Computed values

compound, symmetry, case, method, remark, result, experiment
AuMnC₂O₆, "R3̄, rhombohedral", -, WC, -, net moment 0.40 μB per atom, -
SnSSe, "P2/m, monoclinic", uniaxially strained by +3% along [001], MACE-MPA-0+D3(BJ) (machine-learned potential), -, volume 24.2 Å³ per atom, -
HgSbTe₂, "P6̄m2, hexagonal", -, SevenNet-0 (machine-learned potential), -, energy of formation -0.06 eV per atom, -
MoMnB₄ (molybdenum manganese boride), "Pmmm, orthorhombic", -, PBEsol, -, density of states within about 0.4 eV of the Fermi level 0.432 states/eV per atom; largest spin moment on one atom 2.158 μB, -
BaScInSi₂ (barium scandium indium silicide), "Cmmm, orthorhombic", "(001) plane strained biaxially by +2.4%, remaining dimensions unchanged", LDA, -, density of states within about 0.2 eV of the Fermi level 0.538 states/eV per atom, -
bismuth oxide, "P4̄2₁c, tetragonal", -, PBE, -, computed smallest direct gap 1.616 eV, "band gap = 2.58 eV (β, tetragonal)"
CaF2-type nickel disilicide, -, -, PBEsol, -, density of states within about 0.2 eV of the Fermi level 0.297 states/eV per atom; mean Fermi velocity 6.582 10⁵ m/s, -
B₄Al₂P₅As, "Pmm2, orthorhombic", -, PBEsol, -, density 3.118 g/cm³; mean distance to the nearest neighbour 2.064 Å; lattice constant a 3.381 Å; lattice constant b 3.404 Å; lattice constant c 15.13 Å; mean distance from the B site to its 4 nearest neighbours 2.022 Å, -
ordered Hf₀.₅Ti₀.₅B, "P2₁/m, monoclinic", -, PET-OMat-S (machine-learned potential), -, shear modulus (Hill average) 154.5 GPa; Young's modulus (Hill average) 362.6 GPa; Poisson's ratio (Hill average) 0.173; longitudinal speed of sound in a polycrystal 6.718 km/s; transverse speed of sound in a polycrystal 4.223 km/s; elastic Debye temperature 606.6 K, -
bismuth sulfide, "R3̄m, rhombohedral", +0.75% (0001) biaxial strain, r2SCAN+D3(BJ), -, volume 26.3 Å³ per atom, unstrained Bi2S3 (Pnma): volume = 25.35 Å³/atom (diffraction)
CdGeCS, Pmm2, on the lattice of ZnGeCS, PBEsol, -, mean distance to the nearest neighbour 2.040 Å; mean distance from the Cd site to its 2 nearest neighbours 2.114 Å, -
Fe-Co compound FeCo₃, "Pm3̄m, cubic", -, PBE, -, density of states within about 0.2 eV of the Fermi level 1.037 states/eV per atom; mean Fermi velocity 3.348 10⁵ m/s; spin polarisation near the Fermi level -65.80 %; largest spin moment on one atom 2.606 μB, -
Sr₂ZrNbO₆ (strontium zirconium niobium oxide), "P4/mmm, tetragonal", starting from the P4/mmm structure, MACE-MPA-0 (machine-learned potential), -, volume 14.2 Å³ per atom, -
cubic zinc-blende aluminum nitride, -, keeping the GaN lattice, LDA, -, hole mass (harmonic mean over directions) 0.615 m_e, -
Ti-Ni-Al compound Ti₃Ni₂Al₄, "C222, orthorhombic", -, EAM (force field), doubtful: it relaxed to a cell whose proportions differ from the given one's by over 8%, volume 16.1 Å³ per atom, -
Co-Pt-Al compound CoPtAl₂, "P4/mmm, tetragonal", -, PBEsol, doubtful: it includes the strain energy of another functional's geometry, energy of formation -0.75 eV per atom, -
ordered HfNiGe₀.₅Si₁.₅, "Pm, monoclinic", -, LDA, doubtful: it includes the strain energy of another functional's geometry, energy of formation -0.47 eV per atom, -
YSc₂Al₂N₅ (yttrium scandium aluminum nitride), "I4mm, tetragonal", -, PBEsol, -, energy of formation -1.54 eV per atom, -
Li₃SbNi₂O₆, "C2/m, monoclinic", -, PBE+U, -, energy of formation -1.93 eV per atom, -
zinc-blende silicon carbide, -, uniaxially strained by +2.4% along [110], r²SCAN, -, density 3.170 g/cm³; mean distance to the nearest neighbour 1.887 Å; shortest distance from Si to its first shell of neighbours 1.887 Å; longest distance from Si to its first shell of neighbours 1.907 Å; mean transverse strain -0.340 %, "unstrained SiC (zincblende, F-43m): density = 3.17 g/cm³ (300 K)"
Y₂HfTiO₇ (yttrium hafnium titanium oxide), "Cm, monoclinic", -1% (010) biaxial strain, SevenNet-l3i5+D3(BJ) (machine-learned potential), -, "energy relative to the unstrained cell 1.447 meV/atom; mean in-plane stress, positive in tension -1.475 GPa", -
NbWMo₂S₈ (niobium tungsten molybdenum sulfide), "Cm, monoclinic", P = 3 GPa, PBE+D3(BJ), -, lattice constant a 23.84 Å; lattice constant b 3.165 Å; lattice constant c 5.486 Å; density 5.979 g/cm³; mean distance to the nearest neighbour 2.399 Å; shortest distance from Mo to its first shell of neighbours 2.395 Å, -
Ge3SSeTe, P3m1, -, rSCAN, -, computed band gap 0.58 eV, -
FeCoB2, Pmc21, "-3.6% biaxial strain in the (001) plane, other dimensions held", vdW-DF-C09, -, density of states within about 0.2 eV of the Fermi level 0.557 states/eV per atom; spin polarisation near the Fermi level -53.59 %; largest spin moment on one atom 0.914 μB, -
CuSnO₂ (copper tin oxide), "P4mm, tetragonal", -, WC, -, density of states within about 0.2 eV of the Fermi level 0.446 states/eV per atom; mean Fermi velocity 3.296 10⁵ m/s, -
Zr4C3N, Pm-3m, -, PBEsol, -, density of states within about 0.2 eV of the Fermi level 0.205 states/eV per atom, -
Zr-Co-Au compound Zr₄CoAu, "I422, tetragonal", -, PBEsol, -, volume 19.1 Å³ per atom, -
β-InGaO₃, -, +1.6% (001) biaxial strain, HSE06@PBE, -, computed band gap 3.14 eV, "unstrained InGaO3 (β-Ga2O3 type, C2/m): band gap = 3.3 eV (approximate)"
Pb7Bi4Se13, C2/m, -1% uniaxial strain along [100], GFN1-xTB (tight binding), -, "energy relative to the unstrained cell 0.387 meV/atom; uniaxial stress, positive in tension -0.464 GPa", -
Ag-Cd compound Ag₇Cd, "Cmmm, orthorhombic", -1% (010) biaxial strain, GFN1-xTB (tight binding), -, "energy relative to the unstrained cell 0.862 meV/atom; mean in-plane stress, positive in tension -0.889 GPa", -
ordered AlP₀.₄As₀.₄Sb₀.₂, "Imm2, orthorhombic", -, PET-MAD-S 1.6 (machine-learned potential), -, lowest optical phonon at the zone centre (negative if imaginary) 65.61 cm⁻¹, -
B1 scandium nitride, -, uniaxially strained by +0.5% along [001], optB88-vdW, -, "density of states within about 0.2 eV of the Fermi level 0.018 states/eV per atom; energy relative to the unstrained cell 0.299 meV/atom; uniaxial stress, positive in tension 1.668 GPa", -